DFT results

rhombohedral ordered Cd0.8Hg0.2Se (R3m), at 8 GPa by PBEsol0+SOC -> volume 25.0 A^3/atom
HfTaNb (Imma) by DFT-r2SCAN -> volume 19.8 A^3/atom
orthorhombic AlGaTe3 (Cmc21) by r2SCAN+D3(BJ) -> volume 29.3 A^3/atom
Hf5Ni3 (P4/mmm) by DFT-HSE06 -> volume 17.6 A^3/atom
tetragonal PdNiLaAs2 (I-4m2), +1.5% biaxial strain in the (110) plane by rev-vdW-DF2 -> volume 19.1 A^3/atom
tetragonal Mg2Be2STe3 (P-4m2) by DFT-r2SCAN -> volume 25.3 A^3/atom
orthorhombic AlBSb2 (Pmn21) by DFT-PBEsol -> volume 23.1 A^3/atom
rhombohedral Sn4NiCo2 (R-3m) by DFT-r2SCAN -> volume 17.9 A^3/atom
tetragonal Sn3CdSe4 (P4/mmm) by PET-OMat-S (machine-learned potential) -> volume 26.8 A^3/atom
SnSbSe (Pmn21) by DFT-PBEsol -> volume 30.1 A^3/atom
alpha-Li3BN2 by DFT-HSE06 -> volume 9.2 A^3/atom [measured: volume = 9.45 Å³/atom (diffraction)]
trigonal ZnS (P3m1), -1% biaxial strain in the (11-20) plane by MACE-MPA-0 (machine-learned potential) -> volume 20.0 A^3/atom [measured: unstrained ZnS (4-layer polytype, P63mc): volume = 19.81 Å³/atom (diffraction)]
cubic Au3Ir (Pm-3m) by vdW-DF-cx -> volume 16.6 A^3/atom
monoclinic SnSrSe2 (Cm) by DFT-PBEsol -> volume 28.4 A^3/atom
MnRh (Pm-3m), +2.4% biaxial strain in the (110) plane by SCAN+rVV10 -> volume 13.9 A^3/atom [measured: unstrained MnRh (Pm-3m): volume = 14.20 Å³/atom (diffraction)]
hexagonal Nb2TaN3 (P-62c) by HISS -> volume 11.1 A^3/atom